DFT results

Formula & Space group & System & Theory & Result & observed \\
\hline
half-Heusler TiIrAs & F-43m & at 4 GPa & DFT-HSE06 & calculated band gap 1.83 eV & - \\
HfZrO & P3m1 & - & MACE-MPA-0 (machine-learned potential) & lowest optical phonon at the zone centre (negative if imaginary) 95.55 cm⁻¹ & - \\
LaMn2Si2 & I4/mmm & - & DFT (LDA) & density of states within about 0.2 eV of the Fermi level 0.646 states/eV per atom; spin polarisation near the Fermi level -4.54 %; largest spin moment on one atom 1.614 μB & ordered moment = 2.74 μB (for Mn, 4.2 K, neutron powder diffraction) \\
Li2MgPbSe4 & I-4 & - & r²SCAN+rVV10 & calculated smallest direct gap 1.288 eV & - \\